DFT results

r²SCAN+rVV10 gives stannite Cu2HgGeS4 [I-42m] a magnetic moment of 0.00 Bohr magnetons per atom.
hybrid DFT (HSE06) gives Cs2GeHgTe4 [I-42m] a computed energy band gap of 1.19 eV.
DFT (r2SCAN) predicts that KAsO3 [P-1] has a mean atomic volume of 17.6 Å³/atom. Measurements on KAsO3 (P21/c) find a volume of 17.39 Å³/atom (300 K, diffraction).
DFT (r2SCAN) gives Cu2Ga3Ho3 [Cmcm] a B_0 of 86 GPa.
DFT (r2SCAN) predicts that O5Y2Zr [P2_1/c] has a B_0 of 162 GPa.
DFT (r2SCAN) predicts that In2Se2Te [I4_1md] has a magnetic moment of 0.00 Bohr magnetons per atom.
DFT (r2SCAN) gives a (100)-oriented IrLa3Rh surface [C2/m] a vacuum work function of 2.55 eV.
band alignment in G0W0 (on r²SCAN's bands) predicts that a (010)-oriented O4SbV surface [Pbcn] (remark: about 0.8 eV less on a face of like energy; the crystal distorts in a learned potential) has a quasiparticle ionisation energy (IE) from G_0W_0 of 8.45 eV and a G0W0 electron affinity of the most stable surface of 4.81 eV.
hybrid DFT (HSE06) predicts that GeIn2Se [I-42d] has a computed minimum direct energy gap of 0.48 eV and a computed band gap including spin-orbit coupling of 0.38 eV.
the study of doping limits (r²SCAN, against HSE06's band edges) gives Ga2SrTe4 [I422] a p-type Fermi-level pinning energy above the valence-band maximum of 0.23 eV and an n-type doping limit (E_CBM − E_F) of -0.34 eV.
the study of doping limits (r²SCAN+rVV10, against HSE06's band edges) predicts that ReP3 [Pnma] has an n-type doping limit (E_CBM − E_F) of -0.41 eV and a p-type Fermi-level pinning energy above the valence-band maximum of -1.23 eV.
hybrid DFT (HSE06) gives N3Sc2Y [P-3m1] a computed minimum direct energy gap of 1.76 eV, a computed band gap including spin-orbit coupling of 0.89 eV, a ρ of 4.94 g/cm³ and a ΔE vs. competing phases of 54 meV/atom.